Computed values

According to r²SCAN, Ti2TaVN2 (P4mm) (-0.5% biaxial strain in the (100) plane) has a volume of 11.9 Å³ per atom. At the GGA-PBEsol level, PdCuSn6 (P-1) shows a volume of 23.3 Å³ per atom. At the WC level, MnSnGe (I4mm) shows a volume of 17.2 Å³ per atom. According to SevenNet-0 (machine-learned potential), C15 ZrFe2 (-1% biaxial strain in the (001) plane) has a volume of 14.5 Å³ per atom. As measured, unstrained ZrFe2 (Fd-3m) has a volume of 14.83 Å³/atom (diffraction). At the PET-OMat-S (machine-learned potential) level, MgBe3Ge4P8 (C2, no. 5) shows a volume of 18.9 Å³ per atom. At the GGA-PBEsol level, Ba6NiAg (P-31c) shows a volume of 47.6 Å³ per atom. At the r²SCAN+D3(BJ) level, C5H8Cl8Nb2O5 (P2_1/c, no. 14) shows a volume of 15.8 Å³ per atom. Experimentally, it has a volume of 15.98 Å³/atom (173 K, diffraction). According to r²SCAN, Rh6NiPt (Cmmm, no. 65) has a volume of 13.6 Å³ per atom. According to GGA-PBEsol, LaY2RhPd2In3 (Amm2, no. 38) has a volume of 21.7 Å³ per atom. At the PET-MAD-S 1.6 (machine-learned potential) level, Zr3NiO (Cmcm) (-3% biaxial strain in the (001) plane) shows a volume of 15.6 Å³ per atom. At the CHGNet 0.3.0+D3(BJ) (machine-learned potential) level, ordered Fe2Si1.5Ge1.5 (C222, no. 21) (+0.75% uniaxial strain along [001]) shows a volume of 12.6 Å³ per atom. According to mBEEF, UNi2Ge2 (I4/mmm, no. 139) has a volume of 15.6 Å³ per atom. Experimentally, it has a volume of 15.96 Å³/atom (diffraction). According to HSE, Mn4SiC2As (P-6m2, no. 187) (remark: not the ground state; doubtful) has a volume of 12.6 Å³ per atom. At the rev-vdW-DF2 level, In4Se3S (P3m1) shows a volume of 29.0 Å³ per atom. At the r²SCAN level, Pd2Co3In3 (P-62m, no. 189) shows a volume of 16.7 Å³ per atom. At the rev-vdW-DF2 level, AuNCO (Cmcm) (at 8 GPa) shows a volume of 12.6 Å³ per atom. At the WC level, LiOsCl6 (R-3, no. 148) shows a volume of 21.6 Å³ per atom. At the r²SCAN level, Ti8SnGeN4O2 (Imm2) shows a volume of 11.6 Å³ per atom. According to optB88-vdW, GaAs5 (Cc, no. 9) (at 8 GPa) has a volume of 20.2 Å³ per atom. According to DFT-LDA, silicon ditelluride (Pa-3, no. 205) has a volume of 25.6 Å³ per atom. At the SG4 level, TaVPd (P4mm, no. 99) shows a volume of 15.1 Å³ per atom. At the GGA-PBEsol level, copper indium ditelluride (R3m, no. 160) shows a volume of 29.5 Å³ per atom. In experiments on CuInTe2 (I-42d), the volume is 29.33 Å³/atom (diffraction). According to rev-vdW-DF2, MoSeTe (Pm, no. 6) (-0.5% biaxial strain in the (001) plane) has a volume of 23.3 Å³ per atom. According to GGA-PBEsol, HfV3Mg2C2 (P3m1, no. 156) has a volume of 14.3 Å³ per atom. At the GGA-PBEsol level, D022-type trinickel aluminide shows a volume of 10.9 Å³ per atom. At the PET-OMat-S (machine-learned potential) level, Ni2AgCu5 (Pmm2, no. 25) (-2% uniaxial strain along [100]) shows a volume of 12.2 Å³ per atom. At the r²SCAN+D3(BJ) level, C11H20N2O3 (P1, no. 1) (remark: doubtful: the cell isn't fully relaxed) shows a volume of 8.1 Å³ per atom. In experiments on it, the volume is 8.64 Å³/atom (298 K, diffraction). At the GGA-PBEsol level, Cd2Hg2SeTe3 (P3m1, no. 156) shows a volume of 32.8 Å³ per atom. According to PET-MAD-S 1.6+D3(BJ) (machine-learned potential), TlGaCl6 (C2, no. 5) has a volume of 25.3 Å³ per atom. At the r²SCAN level, NiCo6Ge (P-6m2, no. 187) (+0.75% biaxial strain in the (0001) plane) shows a volume of 11.1 Å³ per atom. According to r²SCAN+D3(BJ), antimony arsenide (Imm2, no. 44) has a volume of 25.4 Å³ per atom. Measurements on SbAs (R-3m) find a volume of 25.35 Å³/atom (diffraction). At the GGA-PBEsol level, La2RhIn8 (P4/mmm, no. 123) shows a volume of 24.4 Å³ per atom. Measurements on it find a volume of 24.77 Å³/atom (293 K, diffraction).